{"compound": "BaMg2Si2", "space_group": "I4/mmm", "method": "SCAN+rVV10", "formation energy from the elements [eV atom⁻¹]": -0.40}
{"compound": "Ta4GaAlC2", "space_group": "P-6m2", "method": "r2SCAN meta-GGA", "formation energy from the elements [eV atom⁻¹]": -0.61}
{"compound": "Ti2IrAl3", "space_group": "R-3m", "method": "r2SCAN meta-GGA", "formation energy from the elements [eV atom⁻¹]": -0.69}
{"compound": "TaNb2AsP2", "space_group": "Imm2", "method": "HSE06 hybrid DFT", "formation energy from the elements [eV atom⁻¹]": -1.04}
{"compound": "CdHg4Se5", "space_group": "I-4", "method": "DFT (PBEsol)", "formation energy from the elements [eV atom⁻¹]": -0.28}
{"compound": "Mg2La2Sb2N", "space_group": "I4/mmm", "method": "DFT-LDA", "formation energy from the elements [eV atom⁻¹]": -1.12}
{"compound": "CdHg2S2Se", "space_group": "R3m", "method": "BEEF-vdW", "formation energy from the elements [eV atom⁻¹]": -0.25}
{"compound": "BeAg2GeO4", "space_group": "I-4", "method": "HSE06 hybrid DFT", "remark": "doubtful: it includes the strain energy of another functional's geometry", "formation energy from the elements [eV atom⁻¹]": -1.37}
{"compound": "ScZrRuIr", "space_group": "F-43m", "method": "PET-OMat-S (machine-learned potential)", "formation energy from the elements [eV atom⁻¹]": -0.84}
{"compound": "CdSiS3", "space_group": "R-3", "method": "r2SCAN+D3(BJ)", "formation energy from the elements [eV atom⁻¹]": -0.70}
{"compound": "aluminum tetraoxycarbide", "space_group": "Cmc21", "method": "vdW-DF2", "formation energy from the elements [eV atom⁻¹]": -2.74, "experimental value": "formation enthalpy = -2303 kJ/mol (powder, 298.15 K, vapour pressure measurements)"}
{"compound": "Zr2Si", "space_group": "I4/mcm", "method": "PET-MAD-S 1.6 (machine-learned potential)", "formation energy from the elements [eV atom⁻¹]": -0.84, "experimental value": "formation enthalpy = -0.723 eV/atom (CuAl2 type, 298 K)"}
{"compound": "delafossite copper gallium oxide", "space_group": "R-3m", "method": "HSE06 hybrid DFT", "remark": "doubtful: it includes the strain energy of another functional's geometry", "formation energy from the elements [eV atom⁻¹]": -1.43}
{"compound": "NaLi2AgSr2S4", "space_group": "Cm", "method": "r2SCAN meta-GGA", "formation energy from the elements [eV atom⁻¹]": -1.63}
{"compound": "Li2TlRhO4", "space_group": "P2/m", "method": "r2SCAN meta-GGA", "formation energy from the elements [eV atom⁻¹]": -1.30}
{"compound": "BaCaAu2Bi2", "space_group": "P-3m1", "method": "HSE06 hybrid DFT", "formation energy from the elements [eV atom⁻¹]": -0.82}
{"compound": "Li4Ba2Ca2SbAs3", "space_group": "Cm", "method": "DFT-LDA", "remark": "doubtful: it includes the strain energy of another functional's geometry", "formation energy from the elements [eV atom⁻¹]": -1.04}
{"compound": "ScCd2BiO6", "space_group": "R3", "method": "r2SCAN meta-GGA", "formation energy from the elements [eV atom⁻¹]": -1.82}
{"compound": "Pb3Si5", "space_group": "I-42m", "method": "SevenNet-0 (machine-learned potential)", "formation energy from the elements [eV atom⁻¹]": 0.52}
{"compound": "Ba3SrIn4N4", "space_group": "I4mm", "method": "DFT (PBEsol)", "formation energy from the elements [eV atom⁻¹]": -0.44}
{"compound": "ZnAg3", "space_group": "Pm-3m", "method": "rMS-RPBEl", "formation energy from the elements [eV atom⁻¹]": -0.04}
{"compound": "BeHg3Te4", "space_group": "P-4m2", "method": "PET-MAD-S 1.6 (machine-learned potential)", "formation energy from the elements [eV atom⁻¹]": -0.24}
{"compound": "GeN", "space_group": "Pnnm", "method": "DFT (PBEsol)", "remark": "doubtful: two programs disagree under PBEsol", "formation energy from the elements [eV atom⁻¹]": -0.04}
{"compound": "SrMgS2O8", "space_group": "R-3", "method": "r2SCAN+D3(BJ)", "formation energy from the elements [eV atom⁻¹]": -2.32}